First-principles data

When Cu2MnSe4Si in I-42m, #121 (+1.6% biaxial strain parallel to (001), zero out-of-plane strain) is calculated with r2SCAN (remark: without LO-TO splitting), the highest phonon wavenumber at q = 0 (without LO–TO splitting) is 386 cm^-1.
When Au2CdGeSe2Te2 in Fmm2, #42 (at the lattice parameters of Ag2CdGeSe2Te2) is calculated with MACE-MPA-0 (machine-learned potential) (remark: without LO-TO splitting), the highest phonon wavenumber at q = 0 (without LO–TO splitting) is 184 cm^-1.
We ran r2SCAN on NiAs-type AlAs in P63/mmc (-1% uniaxial strain along [0001]) (remark: without LO-TO splitting) and found that its highest phonon wavenumber at q = 0 (without LO–TO splitting) is 422 cm^-1. As measured, unstrained AlAs (zinc blende, F-43m) has a highest zone-centre phonon of 363 cm⁻¹ (Raman).
We ran HSE06 on YRu2Sb2 in I4/mmm (remark: without LO-TO splitting) and found that its highest phonon wavenumber at q = 0 (without LO–TO splitting) is 271 cm^-1.
When MoS3Se5W3 in P3m1, #156 (+2% biaxial strain parallel to (0001), zero out-of-plane strain) is calculated with r2SCAN+D3(BJ) (remark: without LO-TO splitting), the highest phonon wavenumber at q = 0 (without LO–TO splitting) is 413 cm^-1.
We ran rVV10 on TiMnTe4 in P-3m1 (remark: without LO-TO splitting) and found that its highest phonon wavenumber at q = 0 (without LO–TO splitting) is 258 cm^-1.
When Ag2MgS4Sn in P-42m, #111 is calculated with r2SCAN (remark: without LO-TO splitting), the highest phonon wavenumber at q = 0 (without LO–TO splitting) is 343 cm^-1.
We ran PBEsol on PPt3Sr in P4mm, #99 (remark: without LO-TO splitting) and found that its highest phonon wavenumber at q = 0 (without LO–TO splitting) is 413 cm^-1.
We ran PET-OMAD-S (machine-learned potential) on AsBSi2 in I-42d, #122 (external pressure of 1.5 GPa) (remark: without LO-TO splitting) and found that its highest phonon wavenumber at q = 0 (without LO–TO splitting) is 767 cm^-1.
We ran PBEsol on stannite Cu2HgGeS4 in I-42m (-0.75% uniaxial strain along [110]) (remark: without LO-TO splitting) and found that its highest phonon wavenumber at q = 0 (without LO–TO splitting) is 369 cm^-1.
When Al4CdP4Te in R3m, #160 is calculated with PBEsol (remark: without LO-TO splitting), the highest phonon wavenumber at q = 0 (without LO–TO splitting) is 438 cm^-1.
When AsGa2In3Sb4 in R3m, #160 is calculated with PBEsol (remark: without LO-TO splitting), the highest phonon wavenumber at q = 0 (without LO–TO splitting) is 236 cm^-1.